Computed values

Q: What does optB86b-vdW give for trigonal Ti2Pt2SSe7 (P3m1) (remark: doubtful: it includes the strain energy of another functional's geometry)?
A: The enthalpy of formation is -0.8 eV per atom.

Task: estimate the GGA-PBEsol result for Li2Pt7Pd7 (C2).
Answer: theoretical electronic band gap 0.0 eV

Q: What does PBE+U give for orthorhombic Li2Mn2Ge2O7 (Ama2)?
A: The largest atomic spin magnetic moment is 4.570 μB.

In experiments on Ti (P63/mmc), the volume is 17.66 Å³/atom (diffraction).
Q: What does GFN1-xTB (tight binding) give for α-Ti (P63/mmc)?
A: The cell volume per atom is 18 A^3/atom.